DFT results

Al3Ni2 (space group R-3m), +3% biaxial strain in the (11-20) plane, other dimensions held / LDA / theoretical VBM–CBM gap: 0.00 eV
Sn2GeSiO8 (space group Pm), +0.5% biaxial strain in the (001) plane / HSE06@PBE / theoretical VBM–CBM gap: 2.88 eV
Na4H3F (space group Pm-3m, No. 221), uniaxial strain ε = -1% along [110] / r2SCAN / theoretical VBM–CBM gap: 4.47 eV
AgAuO2 (space group P-3m1) / r2SCAN / theoretical VBM–CBM gap: 0.00 eV
ScAlO3 (space group R3m, No. 160) / mBJ / theoretical VBM–CBM gap: 5.40 eV
ordered In0.5Al0.5N (space group P3m1, No. 156), biaxially strained by -2% in the (0001) plane / PBE+D3(BJ) / theoretical VBM–CBM gap: 0.88 eV [expt.: In0.5Al0.5N (alloy, wurtzite, P63mc): optical gap = 2.56 eV (film, sputtered on sapphire, degenerate n-type 10^20-10^21 cm-3, Burstein-Moss shifted)]
Au2GaAl3 (space group Pmmm), at 6 GPa / PBE / theoretical VBM–CBM gap: 0.00 eV
PtRh2Ni3Al6 (space group Pmm2, No. 25), biaxially strained by +3% in the (100) plane / PBEsol / theoretical VBM–CBM gap: 0.00 eV
Pt3S2Se4 (space group C2/m, No. 12) / PBE0 / theoretical VBM–CBM gap: 0.62 eV
HfMoN2 (space group P-3m1, No. 164), biaxially strained by +2% in the (11-20) plane, cell otherwise fixed / PBE / theoretical VBM–CBM gap: 0.00 eV
moissanite-6H (SiC) / PBE0@PBE / theoretical VBM–CBM gap: 3.56 eV [expt.: band gap = 3.0 eV (6H, 298 K)]
ordered TiS1.5Se0.5, ultrathin sheet / RPBE / theoretical VBM–CBM gap: 0.45 eV
Mg2CdHgTe4 (space group Cm, No. 8) / HSE06@PBE / theoretical VBM–CBM gap: 1.78 eV
wurtzite GaSb (space group P63mc), at 2 GPa / HSE06 / theoretical VBM–CBM gap: 0.79 eV [expt.: GaSb (P63mc): band gap = 0.84 eV (nanostructure, monochromated valence EELS onset)]
Ga2AlPAs2 (space group P3m1, No. 156), biaxially strained by +0.75% in the (11-20) plane / PBEsol / theoretical VBM–CBM gap: 0.89 eV
perovskite BaZrS3 (space group Pnma), +1% biaxial strain in the (100) plane / HSE06@PBE / theoretical VBM–CBM gap: 1.70 eV [expt.: unstrained BaZrS3 (distorted perovskite, Pnma): band gap = 1.83 eV (powder, diffuse reflectance and transmittance)]
ordered Mg0.5Zn0.5O (space group P-6m2, No. 187) / HSE06 / theoretical VBM–CBM gap: 2.95 eV [expt.: Mg0.5Zn0.5O (alloy): band gap = 4.5 eV (film)]
ZnGeN2 (space group Pna21), on the lattice of ZnSiN2 / HSE06@PBE / theoretical VBM–CBM gap: 3.95 eV [expt.: unstrained ZnGeN2 (Pna21): band gap = 3.3 eV (approximate value)]
LiCaGaAs2 (space group P3m1, No. 156), biaxially strained by -2.4% in the (0001) plane / r2SCAN0 / theoretical VBM–CBM gap: 1.44 eV
Mo3ReS4Te4 (space group Pm, No. 6), at 1 GPa / r2SCAN+D3(BJ) / theoretical VBM–CBM gap: 0.00 eV
NaNbS2 (space group P63/mmc, No. 194), biaxially strained by -2.25% in the (0001) plane / rVV10 / theoretical VBM–CBM gap: 0.65 eV
ScGa2N3 (space group P3m1, No. 156) / PBEsol / theoretical VBM–CBM gap: 2.02 eV
Sr2TiSnO6 (space group P4/mmm, No. 123), using the Ba2TiSnO6 cell parameters / LDA / theoretical VBM–CBM gap: 2.54 eV
PtPdSe4 (space group P21/c, No. 14) / WC (remark: doubtful: the gap is so narrow that the bands may be crossed or inverted) / theoretical VBM–CBM gap: 0.03 eV
ordered Al0.5Ga0.5Sb (space group P3m1, No. 156) / HSE06@PBE / theoretical VBM–CBM gap: 0.73 eV
GaAlN2 (space group Pmn21), +1.5% biaxial strain in the (100) plane / PBEsol / theoretical VBM–CBM gap: 2.62 eV
CsPbSnBr5 (space group Fmmm, No. 69) / PBE / theoretical VBM–CBM gap: 2.54 eV
RbAu3Se2 (space group P-3m1, No. 164), biaxially strained by +2.4% in the (0001) plane / GLLB-SC / theoretical VBM–CBM gap: 2.95 eV
TaTi2SnSe8 (space group P2/m), +2.25% shear strain between [100] and [010] / PBE+D3(BJ) / theoretical VBM–CBM gap: 0.00 eV
Hf2ZrGeO8 (space group Pmm2) / PBE / theoretical VBM–CBM gap: 1.02 eV
LiInSeTe (space group I212121, No. 24) / HSE06@PBE / theoretical VBM–CBM gap: 2.10 eV
GaAlN2O8 (space group C2, No. 5) / GW (G0W0 from PBE) / theoretical VBM–CBM gap: 6.99 eV